## SrCuTeF in P4/nmm, no. 129
r2SCAN+rVV10 results
ρ: 6.09 g/cm^3
formation energy with respect to competing phases: 3 meV/atom
energy of cohesion: 4.50 eV/atom

## CsPbF3 in R3c
r2SCAN+rVV10 results
volume per atom: 21.5 Å^3/atom
observed: volume 21.84 Å³/atom (diffraction)

## ZrTa in P4/nmm, no. 129
PBEsol, fully quasi-harmonic results
full-QHA αV/3 at 300 K (PBEsol): 6.1 ppm/K

## Ca2Cu2Ga in Immm
DFT-PBEsol results
formation energy per atom: -0.28 eV/atom

## RbYMo2O8 in Pbcn, no. 60
DFT-HSE06 results
computed min. direct gap: 5.06 eV

## BaCu2As4 in I4/mmm
DFT-r2SCAN results
highest Γ-point phonon frequency without LO–TO splitting: 262 cm^-1
lowest optic-mode frequency ω_opt,min: 46 cm^-1
in-phase vibration frequency of Ba and its periodic replicas: 51 cm^-1

## NaSr2SbS4 in Cm, no. 8
r2SCAN+rVV10 results
volume per atom: 26.3 Å^3/atom

## PtBeSi in Pnma
DFT-r2SCAN results
volume per atom: 12.6 Å^3/atom

## Cs2K7O3I3 in P4/mmm, no. 123
r2SCAN+rVV10 results
formation energy per atom: -1.42 eV/atom

## Na2Ge3O7 in Cmc2_1, no. 36
r2SCAN+rVV10 results
ρ: 3.50 g/cm^3
formation energy with respect to competing phases: 80 meV/atom
energy of cohesion: 4.74 eV/atom

## Li2Ag3H in P-3m1
optB86b-vdW results
ρ: 6.77 g/cm^3
formation energy with respect to competing phases: 59 meV/atom
DOS(EF): 0.20 per eV per atom

## SrSn2As2 in R-3m, no. 166
rev-vdW-DF2 results
magnetic moment: 0.00 μB per atom

## SrCrTe2 in Cmcm, no. 63
r2SCAN+rVV10 results
maximum on-site magnetic moment: 3.57 Bohr magnetons
μ_0M_s: 0.00 T
energetic preference for ferromagnetism over the lowest-lying alternative ordering: -129 meV per magnetic atom

## ZrO2 in P42/nmc
r2SCAN+rVV10 results
volume per atom: 11.2 Å^3/atom
observed: volume 11.13 Å³/atom (diffraction)

## LaRhZn2Al2 in Cmmm, no. 65
DFT-PBEsol results
formation energy per atom: -0.55 eV/atom

## CaIn2Te4 in R-3m, no. 166
r2SCAN+rVV10 results
computed E_gap: 0.16 eV

## BaAgTeBr in P4/nmm, no. 129, temperature: 300, bands: hse06, carriers: electrons, doping: 19
perturbation theory (r2SCAN) results
high-frequency dielectric constant used as input to AMSET: 6.4

## Na2AgSn in Pmmm
a learned potential, which relaxed it where DFT didn't results
volume of the structure optimised with an ML potential alone: 23.07 Å^3/atom
MLFF formation energy at the MLFF-optimized geometry: -0.037 eV/atom
energy above hull after MLIP-only relaxation: 126 meV/atom

## NaPtB in P-6m2, no. 187
DFT-r2SCAN results
formation energy per atom: -0.27 eV/atom

## NaAsTe2 in R-3m, no. 166
r2SCAN+rVV10 with independent particles and G0W0's gap, at long wavelengths results
static birefringence Δn (IPA): 0.885
index of refraction n(λ → ∞) at the independent-particle level: 4.23

## RbTeO3 in R3m, no. 160
DD-r2SCANH with spin-orbit coupling results
computed E_gap: 0.80 eV

## Zr2Nb3Se in P4/nmm
DFT-r2SCAN results
magnetic moment: 0.00 μB per atom

## ZrReSi in P-62m, no. 189
DFT-PBE results
volume per atom: 16.2 Å^3/atom

## CsAuIBr2 in I4/mmm, no. 139
r2SCAN+rVV10 results
VB1–VB2 splitting at the VBM: 0.52 eV
minimum interband spacing to the next-higher band over near-edge electron states: 2.34 eV
smallest separation ΔE_min to the next band for near-edge hole states: 0.39 eV
averaged effective mass of the heavier carrier type (electron or hole): 0.24 m_0

## BaGaSnH in P3m1, no. 156
DFT-HSE06 results
formation energy per atom: -0.58 eV/atom

## Cd2P2Se6 in P-31m
DFT-r2SCAN results
effective mass of electrons: 0.21 m_0

## LiCoGa2 in Fm-3m
anisotropic Eliashberg theory in PBEsol results
Tc (aniso. Eliashberg): 0.4 K

## ordered TlIn0.5Ga0.5Te2 in I-42m, no. 121
DFT-HSE06 results
computed E_gap: 0.93 eV
observed: TlIn0.5Ga0.5Te2 (alloy, I4/mcm): band gap 0.85 eV (thermal gap from resistivity and Hall carrier density)

## PdPt4InSi in P4/mmm, no. 123
phonons alone in r2SCAN, at 300 K results
electronic mean free path ℓ at T = 300 K calculated with r²SCAN: 16.5 nm

## Fe2IrGe in F-43m, no. 216
r2SCAN, from the Fermi surface results
mean plasma frequency: 5.56 eV

## θ-copper dialuminide
r2SCAN, for the best-conducting or the mean polarisation results
lowest plasmon excitation energy (polarization-averaged or polarized along the best-conducting direction): 16.52 eV

## Li4SrP2 in R-3m, no. 166
r2SCAN+rVV10 results
magnetic moment: 0.00 μB per atom